| formula | space group | case | measured | method | remark | result |
|---|---|---|---|---|---|---|
| AlAsNSb | P3m1 | - | - | SCAN | doubtful | average DOS within approximately ±0.2 eV of the Fermi level 0.118 states/eV per atom |
| omeiite (As<sub>2</sub>Os) | Pnnm | +1.5% biaxial strain in the (010) plane | - | MACE-MPA-0 (machine-learned potential) | - | frequency of the lowest Γ-point optical mode (negative values denote imaginary frequencies) 113.2 1/cm |
| C<sub>4</sub>Ge<sub>3</sub>Si | P-43m | +3% biaxial strain in the (111) plane | - | PBEsol | - | cell parameter a 4.592 angstrom; D<sub>calc</sub> 5.047 g/cm³; mean nearest-neighbor separation 1.946 angstrom; shortest C–neighbor distance in the first coordination shell 1.904 angstrom; longest center-to-vertex distance in the C coordination polyhedron 2.019 angstrom; out-of-plane strain ε<sub>⊥</sub> for the (111) orientation -0.710 % |
| InN<sub>8</sub>Sc<sub>7</sub> | C2/m | +0.75% uniaxial strain along [010] | - | PBE | - | average volume per atom 11.8 Å³ per atom |
| Na<sub>2</sub>O<sub>11</sub>Sb<sub>4</sub> | R-3c | +2% biaxial strain in the (10-10) plane | - | HSE06 | - | calculated smallest valence-to-conduction band gap at the same k-point 2.435 eV |
| CdHgS<sub>4</sub>Zn<sub>2</sub> | Cm | at 6 GPa | - | PBE+D3(BJ) | - | calculated E<sub>gap</sub> 0.98 eV |
| MoW | Cmmm | - | - | WC | - | average DOS within approximately ±0.2 eV of the Fermi level 0.530 states/eV per atom; mean Fermi speed 8.012 10⁵ m/s |
| 27R-CSi | R3m | - | CSi (P63mc): band gap = 3.33 eV (optical) | GFN1-xTB (tight binding) | - | calculated E<sub>gap</sub> 2.34 eV |
| Al<sub>4</sub>Co<sub>6</sub>TaZr | Pmm2 | - | - | PBE | - | net spin moment 0.25 Bohr magnetons per atom |
| Te2MoO9 | Cmmm | - | - | MACE-MPA-0 (machine-learned potential) | - | incompressibility 132 GPa |
| AlGaInN<sub>3</sub> | P3m1 | -0.75% biaxial strain in the (0001) plane | - | PET-MAD-S 1.6+D3(BJ) (machine-learned potential) | - | average volume per atom 12.1 Å³ per atom |
| BGaP<sub>2</sub> | P-4m2 | at 10 GPa | - | PET-OMat-S (machine-learned potential) | - | average volume per atom 14.7 Å³ per atom |